Q: What does DD-r2SCANH give for Cd₂GeSiAs₄ in #82 (at 3 GPa)?
A: The calculated minimum vertical band gap is 1.235 eV.

Q: What does r2SCAN-L give for Mg2PtZn in P63/mmc?
A: The electronic density of states near the Fermi level (within about 0.2 eV) is 0.440 states/eV per atom.

Task: estimate the rVV10 result for ZrMo₂Se₈ in #12 (remark: without LO-TO splitting).
Answer: top zone-centre optical mode 310 1/cm

Task: estimate the PET-OMat-S (machine-learned potential) result for Ti₃MoCu₂ in #123.
Answer: cell volume per atom 15 Å³ per atom

Q: What does SCAN+rVV10 give for SnMoTe4 in Pmmn?
A: The cell volume per atom is 29 Å³ per atom.

Task: estimate the r2SCAN+SOC result for CaCu₃ in #166.
Answer: heat of formation -0.1 eV atom⁻¹

Task: estimate the PET-OMat-S (machine-learned potential) result for Co₄Sb₄TeSe₃ in #146.
Answer: bulk modulus K 105 GPa

Task: estimate the DD-RSH-CAM result for ZnO in #156 (+1.2% biaxial strain in the (0001) plane).
Answer: calculated bandgap 3.7 eV
As measured, unstrained ZnO (P63mc) has a band gap of 3.44 eV (0 K, direct).

Task: estimate the DFT-r2SCAN result for Mg4SSe3 in Pm-3m (+1.6% uniaxial strain along [110]).
Answer: cell volume per atom 20 Å³ per atom

Q: What does DFT-r2SCAN give for HfBe₂ in #191?
A: The basal-plane ρλ is 10.72 10⁻¹⁶ Ω m² and the ρλ figure of merit for c-axis transport is 6.873 10⁻¹⁶ Ω m².

Task: estimate the DFT-r2SCAN result for In₂Al₃GaAs₄P₂ in #8 (at 2 GPa).
Answer: cell volume per atom 23 Å³ per atom

Q: What does DFT-r2SCAN give for CaPdAlSi₂ in #119 (remark: without LO-TO splitting)?
A: The top zone-centre optical mode is 441 1/cm.

Task: estimate the DFT-HSE06 result for InGaAsSb in Cc.
Answer: cell volume per atom 29 Å³ per atom

Q: What does r2SCAN0 give for Pb₂ZnO₃ in #71?
A: The calculated bandgap is 2.5 eV.

Q: What does MACE-MPA-0 (machine-learned potential) give for LaBiO₂Se in #11 (-1.5% uniaxial strain along [001])?
A: The E_strain is 1.388 meV per atom and the applied uniaxial stress (σ > 0 for tension) is -1.392 GPa.

Task: estimate the PBEsol+D3 result for Al₂SeS in #160.
Answer: me* 0.44 mₑ

Q: What does EAM (force field) give for Ti3WPd2 in Cmmm (at 4.5 GPa) (remark: doubtful: it relaxed to a cell whose proportions differ from the given one's by over 8%; without LO-TO splitting)?
A: The top zone-centre optical mode is 271 1/cm.

Q: What does DFT-PBEsol give for HfZrCrMo₃ in #160?
A: The cell volume per atom is 17 Å³ per atom.

Task: estimate the optB88-vdW result for VIr₂Rh in #123 (+1% biaxial strain in the (110) plane).
Answer: lowest optical phonon frequency at Γ (imaginary shown as negative) 83.62 1/cm

Q: What does PET-OMAD-S (machine-learned potential) give for Au in R-3m?
A: The θD from the mean sound velocity is 145.0 K.
In the lab, Au (phase not stated) shows a Debye temperature of 165 K (low temperature limit).

Q: What does MN12-SX give for Ba3SiS4O in R3m (on the lattice of Ba3GeS4O)?
A: The calculated minimum vertical band gap is 3.523 eV.

Task: estimate the DFT-HSE06 result for AgAlGeSe₄ in #82.
Answer: calculated bandgap 2.4 eV
In the lab, AgAlGeSe4 (phase not stated) shows a band gap of 2.02 eV.

Q: What does DFT-HSE06 give for M'-YTaO₄ in #13 (+4.5% shear strain between [010] and [100])?
A: The calculated minimum vertical band gap is 6.100 eV, the E_strain is 5.719 meV per atom and the τ is 3.296 GPa.
In experiments on unstrained YTaO4 (C2/c), the optical gap is 5.0 eV (single crystal, absorption edge from Tauc plots of polarized transmittance).

Q: What does PET-MAD-S 1.6 (machine-learned potential) give for ZnAg₃ in #221?
A: The lowest optical phonon frequency at Γ (imaginary shown as negative) is 99.04 1/cm.